Task: estimate the r2SCAN+rVV10 result for arsenopyrite-type FeAsSe.
Answer: ΔH_f -0.2 eV/atom

Task: estimate the r2SCAN+rVV10 result for In2SeS2 (space group I4_1md, No. 109).
Answer: net magnetization 0.0 μB per atom

Q: What does r2SCAN give for Ba3In2(AsO4)4 (010) (space group P2_1/c, No. 14)?
A: The specific surface energy is 0.7 J m-2.

Q: What does r2SCAN give for Y2Ni3Zn (space group R-3m, No. 166)?
A: The D_calc is 7.27 g/cc, the energy above the convex hull of competing phases is 70 meV/atom, the cohesive energy is 4.29 eV/atom and the DOS at the Fermi level is 0.61 per eV per atom.

Task: estimate the r2SCAN result for YCuSi (space group P6_3/mmc, No. 194).
Answer: v_F (rms) 3.62 10⁵ m/s, ω_p,a 3.16 eV, plasma frequency along the b axis 3.16 eV and ħω_p,c 2.12 eV

Q: What does r2SCAN+U give for Cu7Cr8SbO32 (space group P-1, No. 2) (remark: the magnetic order is undecided)?
A: The net magnetization is 0.1 μB per atom.

Task: estimate the r2SCAN result for Ti3Nb2Mo (101) (space group P2_1/m, No. 11).
Answer: specific surface energy 2.2 J m-2

Task: estimate the the study of a defect (r2SCAN, against HSE06's band edges) result for the point defect Kr(i) in orthorhombic Y2TiO5 (space group Pnma, No. 62).
Answer: defect formation energy E_f (E_F at midgap, most favorable chemical potentials) 3.79 eV and midgap interstitial formation energy E_form relative to the elemental phase 3.79 eV

Task: estimate the r2SCAN result for LiPd2Ag3 (space group P4/mmm, No. 123).
Answer: ΔH_f -0.2 eV/atom

Q: What does r2SCAN give for Cu3InO6 (space group Cmmm, No. 65)?
A: The B_0 is 190 GPa.

Task: estimate the HSE06 result for Ca5Ti2N6 (space group C2/c, No. 15).
Answer: theoretical smallest valence-to-conduction band separation at the same k-point 2.81 eV, D_calc 3.04 g/cc and energy above the convex hull of competing phases 65 meV/atom

Q: What does r2SCAN give for DyTh2 (space group P-3m1, No. 164)?
A: The volume per atom is 32 Å³/atom.

Q: What does HSE06+D3 give for α-lead fluoride?
A: The theoretical bandgap energy is 5.6 eV.
Measurements on PbF2 (CaF2 type, Fm-3m) find a band gap of 5.0 eV (approximate).

Q: What does r2SCAN+D4 give for AgCdBr3 (space group P2_1, No. 4)?
A: The B_0 is 17 GPa.

Q: What does r2SCAN give for sulvanite (Cu3VS4)?
A: The theoretical bandgap energy is 1.2 eV.
Experiment gives it a band gap of 1.3 eV (infrared absorption edge).

Task: estimate the r2SCAN result for CaRhBi (space group Pnma, No. 62).
Answer: net magnetization 0.0 μB per atom

Task: estimate the r2SCAN result for Zn15AuO12S4 (space group Cm).
Answer: D_calc 5.68 g/cc, energy above the convex hull of competing phases 144 meV/atom and cohesive energy 3.49 eV/atom

Q: What does r2SCAN give for SrMg2Ga2N4 (space group Cm, No. 8)?
A: The D_calc is 4.77 g/cc, the energy above the convex hull of competing phases is -28 meV/atom and the cohesive energy is 4.17 eV/atom.
As measured, SrMg2Ga2N4 (tetragonal, I4/m) has a density of 4.77 g/cm³ (173 K, calculated from X-ray cell).

Task: estimate the r2SCAN result for langasite-type STGS (11-20) (remark: may be polar).
Answer: specific surface energy 1.5 J m-2

Task: estimate the r2SCANh result for Mg8Hg3CdS12 (space group P1, No. 1).
Answer: net magnetization 0.0 μB per atom

Task: estimate the r2SCAN result for Ca2Ni7P4 (space group Pmn21).
Answer: theoretical bandgap energy 0.0 eV

Task: estimate the r2SCAN+U result for NiTi5Nb18O36 (space group P3, No. 143).
Answer: shear modulus of elasticity 73 GPa and elastic modulus (E) 189 GPa

Q: What does r2SCAN give for the (111) surface of In3GeO6 (space group Cmc21)?
A: The specific surface energy is 0.5 J m-2.

Q: What does PBEsol, at 300 K with vibrations give for hafnium tin carbide MAX phase?
A: The vibrationally corrected PBEsol equilibrium volume at room temperature is 17.09 Å³/atom.

Q: What does r2SCAN0 give for Ba7Sr8CuO16 (space group C2/m, No. 12) (remark: the magnetic order is undecided)?
A: The max. atomic moment is 0.75 μB, the magnetisation μ_0M is 0.02 T and the energy change from FM to the most stable non-FM ordering is 0.0 meV per magnetic atom.

Q: What does RPBE give for Ta8Ru (space group I4/mmm, No. 139) (remark: +1.89 eV on another face)?
A: The RPBE adsorption energy of H relative to that of N is 1.322 eV.

Q: What does r2SCAN+U give for Mn21O40 (space group P1, No. 1)?
A: The max. atomic moment is 3.98 μB, the magnetisation μ_0M is 1.02 T and the energy change from FM to the most stable non-FM ordering is -2 meV per magnetic atom.

Q: What does r2SCAN give for HgAl2O4 (space group Fd-3m)?
A: The D_calc is 7.00 g/cc, the energy above the convex hull of competing phases is 104 meV/atom and the cohesive energy is 5.08 eV/atom.

Task: estimate the the study of adsorption in HSE06 (starting from r2SCAN+rVV10's structures) result for a (10-11)-oriented surface of K2UF6 (potassium hexafluorouranate(IV)) (space group P-62m, No. 189).
Answer: adsorption energy E_ads of CO calculated with the HSE06 hybrid functional -0.12 eV

Q: What does an optimally tuned hybrid (PBE-based, with a spin-orbit correction) give for Be2Ge2As3P (space group C2, No. 5)?
A: The theoretical optimally tuned hybrid-functional separation between the lowest direct gap and the fundamental gap is 0.39 eV.

Task: estimate the r2SCAN result for double perovskite Ba2CaMoO6.
Answer: D_calc 5.70 g/cc, energy above the convex hull of competing phases -46 meV/atom and cohesive energy 5.83 eV/atom

Q: What does revTPSS give for TiHg (space group P4/mmm, No. 123)?
A: The volume per atom is 18 Å³/atom.
In experiments on TiHg (P4/mmm), the volume is 18.29 Å³/atom (diffraction).